D022 NbGa3, treated as non-magnetic | r²SCAN | volume per atom: 16 Å3/atom; vs measured: NbGa3 (I4/mmm): volume = 15.65 Å³/atom (293 K, diffraction)
LiSnCl3 (space group R3c) | AFQMC on cohesion (against r²SCAN+rVV10) | AFQMC correction to the cohesive energy: 0.02 eV atom⁻¹
CeCoSi3 (space group I4mm) | r²SCAN | formation enthalpy: -0.6 eV atom⁻¹
Zr3Os4Ga8 (space group Fm-3m, No. 225) | r²SCAN | volume per atom: 16 Å3/atom
Zr2Zn (space group I4/mmm), (107) surface | r²SCAN | work function φ: 3.7 eV
FeTaO4 (space group I4_1md, No. 109) | r²SCAN+U | shear modulus μ: 104 GPa | Young modulus: 271 GPa
K4BaNb5O15 (space group C2/m) | PBEsol+DMFT at 600 K, paramagnetic | effective mass enhancement from dynamical mean-field theory: 1.09 | Sommerfeld coefficient γ per formula unit from DMFT: 13.3 mJ/(mol K²) | DMFT instantaneous local magnetic moment: 1.386 μB | DMFT local moment m_loc on long timescales: 0.08 μB | DMFT bandgap Eg in the PM phase: 0.0 eV
CoAl2O4 (space group Fd-3m), start: HSE06 | spin-polarised G₀W₀@HSE06 (with r²SCAN+U's spin-orbit coupling added) | Eg (HSE06+G0W0+SOC): 6.13 eV | exchange splitting of the conduction band minimum from G0W0 on top of HSE06 including spin-orbit coupling: 0.00 eV | HSE06+G0W0+SOC energy of the lowest empty d level relative to the conduction band minimum: 0.51 eV
LiYAsH (space group P4/nmm) | diffusion Monte Carlo on cohesion (with LDA's fixed nodes) | DMC cohesive energy: 3.90 eV atom⁻¹
antifluorite Rb2Te | HSE | computed band gap: 2.7 eV; vs measured: Rb2Te (phase not stated): band gap = 3.3 eV
V2AlC MAX phase | r²SCAN | computed band gap: 0.0 eV; vs measured: band gap = 0 eV (MAX phase, a metal, no gap)
GaSiO3 (space group P-31m) | AFQMC on cohesion (against r²SCAN+rVV10) | AFQMC correction to the cohesive energy: -0.10 eV atom⁻¹
ordered PbHf0.5Zr0.5O3 (space group Cm, No. 8) | HSE | computed band gap: 3.7 eV
ordered ZnTe0.2Se0.8 (space group I-4, No. 82) | r²SCAN | high-frequency dielectric constant ε∞ (r2SCAN): 6.72
Er2O2Se (space group P-3m1) | HSE06, without spin-orbit coupling (remark: 4f levels left out) | computed absorber band gap in the cell: 3.10 eV
C2SF6 (space group P2_1/m, No. 11) | HSE | computed minimum direct band gap: 6.54 eV